Simulation summary

Compound, Symmetry, System, lab value, Functional, Remark, Result
SrMnWO₆, "P312, trigonal", -, -, r2SCAN+rVV10, -, mean atomic volume 13.1 Å³ per atom
SrCd2Hg6, Immm, -, -, HSE, -, formation energy -0.19 eV/atom
CuAgIrBr₆, "R3, rhombohedral", -1.2% biaxial strain in the (0001) plane, -, HSE06+D3(BJ), -, largest local magnetic moment (spin contribution) 0.369 μ_B
ε-indium monoselenide, -, +2.4% uniaxial strain along [11-20], -, rev-vdW-DF2, -, strain energy 2.532 meV atom⁻¹; uniaxial stress (tension positive) 1.077 GPa
Mo3VS2Se6, Pm, +2.4% biaxial strain in the (001) plane, -, rev-vdW-DF2, -, mean atomic volume 20.3 Å³ per atom
CrPd₅Cu₂, "I4/mmm, tetragonal", -, -, WC, not the ground state, density of states within about 0.2 eV of the Fermi energy 1.058 states/eV per atom; spin polarization P close to the Fermi level 41.29 %; largest local magnetic moment (spin contribution) 2.742 μ_B
vacancy-ordered double perovskite cesium tellurium bromide, -, "+1.5% uniaxial strain along [001], other dimensions held", "unstrained Cs2TeBr6 (Fm-3m): optical gap = 2.68 eV (powder, UV-visible absorption)", HSE, -, computed band gap 2.84 eV
FeGe₆Se₃Te₄, "R3m, rhombohedral", -, -, rev-vdW-DF2, -, total magnetic moment per atom 0.27 Bohr magnetons per atom
HfGe₂SiO₈, "Cmmm, orthorhombic", -, -, GGA-PBEsol, -, formation energy -2.38 eV/atom
gold (Au), -, +1.2% uniaxial strain along [110], unstrained Au (Fm-3m): volume = 16.96 Å³/atom (diffraction), MS1, -, mean atomic volume 16.9 Å³ per atom
Cd₄Pd₂GaAl, "P-6m2, hexagonal", -1.2% biaxial strain in the (0001) plane, -, r2SCAN-L, -, computed band gap 0.00 eV
BaRh3Ni2, P6/mmm, -, -, r²SCAN, -, lowest zone-centre optic mode frequency (negative when imaginary) 87.88 cm^-1
LaInH6, R-3m, -, -, r²SCAN, -, density ρ 4.933 g/cm³; average distance from each atom to its closest neighbor 1.982 Å; cell parameter a 4.671 Å; length of lattice vector c 13.89 Å; avg. NN distance at the In site (6 neighbors) 1.896 Å
NpPd₂Si₂, "I4/mmm, tetragonal", +1.2% biaxial strain in the (110) plane, -, GGA-PBEsol, not the ground state, density of states within about 0.2 eV of the Fermi energy 1.779 states/eV per atom; spin polarization P close to the Fermi level 62.77 %; strain energy 2.388 meV atom⁻¹; mean biaxial stress (tension positive) 2.129 GPa
Ti3SiC, Pm-3m, -, -, SevenNet-l3i5 (machine-learned potential), without LO-TO splitting, highest phonon wavenumber at q = 0 (without LO–TO splitting) 628 cm^-1
MnCoGe, "I4mm, tetragonal", -, "MnCoGe (TiNiSi type, Pnma): saturation moment per atom = 1.29 μB", LDA (VWN), -, total magnetic moment per atom 0.91 Bohr magnetons per atom